Compound, Symmetry, System, measured, Theory, Result
B1 ScN, -, +2.4% uniaxial strain along [110], -, PW91, "density of states within about 0.2 eV of the Fermi level 0.020 states/eV per atom; energy relative to the unstrained cell 7.191 meV/atom; uniaxial stress, positive in tension 8.488 GPa"
hexagonal MoP, -, -1.5% uniaxial strain along [11-20], unstrained MoP (P-6m2): volume 14.35 Å³/atom (diffraction), GGA-PBE, volume 14.4 Å³/atom
D022 TaAl₃, "I4/mmm, No. 139", at 6 GPa, -, AM05, density of states within about 0.2 eV of the Fermi level 0.146 states/eV per atom
CdCl₂, "R3̄m, No. 166", +2.4% uniaxial strain along [11-20], -, PET-MAD-S 1.6+D3(BJ) (machine-learned potential), lowest optical phonon at the zone centre (negative if imaginary) 130.4 cm⁻¹; mean lattice thermal conductivity at 300 K 2.379 W/(m K); lattice thermal conductivity across the c axis at 300 K 3.063 W/(m K); lattice thermal conductivity along the c axis at 300 K 1.012 W/(m K); mean lattice thermal conductivity at 300 K with a single isotope of each element 2.397 W/(m K)
zincblende GaAs, "F4̄3m, No. 216", at 8 GPa, GaAs (F-43m) at ambient pressure: volume 22.59 Å³/atom (diffraction), r²SCAN, volume 21.0 Å³/atom
TaRu3, Pm-3m, -, -, vdW-DF2, density of states within about 0.2 eV of the Fermi level 1.104 states/eV per atom; mean Fermi velocity 4.913 10⁵ m/s
BN, "F4̄3m, No. 216", -1% biaxial strain in the (111) plane, unstrained BN (F-43m): volume 5.91 Å³/atom (diffraction), SevenNet-0 (machine-learned potential), volume 5.8 Å³/atom
Hf2TiNbN4, I-4m2, -, -, PET-MAD-S 1.6 (machine-learned potential), lowest optical phonon at the zone centre (negative if imaginary) -38.50 cm⁻¹
Ga₃P₂Sb, "I4̄m2, No. 119", -, "Ga3P2Sb (alloy, F-43m): band gap 1.7 eV (film, spectroscopic ellipsometry)", GW (G0W0 from PBE), theoretical smallest direct gap 1.190 eV
fcc ScH₂, -, -, -, GGA-PBE, density of states within about 0.2 eV of the Fermi level 0.241 states/eV per atom; mean Fermi velocity 5.490 10⁵ m/s
B2 RhAl, -, -0.5% uniaxial strain along [111], -, LDA, "density of states within about 0.2 eV of the Fermi level 0.250 states/eV per atom; mean Fermi velocity 5.385 10⁵ m/s; Drude plasma energy (mean over directions) 4.996 eV; Drude plasma energy (in the basal plane) 5.007 eV; Drude plasma energy (along c) 4.973 eV; resistivity times mean free path, ρλ (mean over directions) 16.68 10⁻¹⁶ Ω m²"
3C-SiC, F-43m, at 9 GPa, "SiC (zincblende, F-43m) at ambient pressure: electron mass 0.31 m_e", GLLB-SC, mean electron effective mass 0.30 m_e